According to r2SCAN meta-GGA, ZnAgCuSiSe₄ [I-4, #82] has a volume of 22.6 Å³ per atom.

At the DFT-LDA level, Ge₂N₂O [Cmc2₁, #36] shows a volume of 13.6 Å³ per atom. Measurements on it find a volume of 13.68 Å³/atom (diffraction).

According to DFT (PBEsol), VW [Pm-3m] (1 + 1 superlattice) has a volume of 14.2 Å³ per atom.

According to HSE12s, AuZn2 [C2/m] has a volume of 15.8 Å³ per atom.

At the DFT (PBEsol) level, Ga₂PdPtTi₂ [P-6m2, #187] (at 16 GPa) shows a volume of 13.7 Å³ per atom.

According to PET-MAD-S 1.6 (machine-learned potential), GaIn₂Te₃ [P-3m1, #164] (-2% biaxial strain in the (0001) plane) has a volume of 28.0 Å³ per atom.

According to vdW-DF2, Cu₂RbCs₃As₂ [Pm, #6] has a volume of 37.3 Å³ per atom.

At the DFT (PBEsol) level, In5PAsSb3 [Imm2] shows a volume of 31.3 Å³ per atom.

According to HSE06 hybrid DFT, SnCu₂Ti [P4/mmm, #123] has a volume of 15.6 Å³ per atom.

At the r2SCAN meta-GGA level, AlBN₂ [R3m, #160] shows a volume of 8.2 Å³ per atom.

According to r2SCAN meta-GGA, SnAg₂BeTe₄ [I-4, #82] has a volume of 30.3 Å³ per atom.

According to LAK, Cu₂TaMg [P4/mmm, #123] has a volume of 15.5 Å³ per atom.

According to GFN1-xTB (tight binding), CuAgBr2 [P-4m2] has a volume of 27.8 Å³ per atom.

According to r2SCAN+D4, Al₄GaN₅ [I4/m, #87] has a volume of 8.4 Å³ per atom.

According to GFN1-xTB (tight binding), Al₃GaAs₂PSb [Pm, #6] has a volume of 22.9 Å³ per atom.

At the r2SCAN+SOC level, AgAu₃ [Pmm2, #25] (at 3 GPa) shows a volume of 17.0 Å³ per atom.

At the DFT (PBEsol) level, Cd₃ZnSSeTe₂ [Cm, #8] shows a volume of 28.5 Å³ per atom.

At the HISS level, Ga₂InPtLa [F222, #22] shows a volume of 20.7 Å³ per atom.

According to DFT (PBEsol), BaSr5Ga6 [Cm] has a volume of 33.6 Å³ per atom.

According to Stillinger-Weber (force field), Zn5SeS3Te [Cm] has a volume of 22.3 Å³ per atom.

At the MS-PBEl level, TaMoVCrC2 [P4mm] (+2% uniaxial strain along [110]) shows a volume of 11.6 Å³ per atom.

According to r2SCAN meta-GGA, LaZnSi [P-6m2] (+3% biaxial strain in the (0001) plane) has a volume of 23.6 Å³ per atom.

According to DFT (PBEsol), half-Heusler SnPdTi has a volume of 19.2 Å³ per atom.

At the DFT (PBEsol) level, ScLiS₂ [P-3m1, #164] shows a volume of 17.4 Å³ per atom.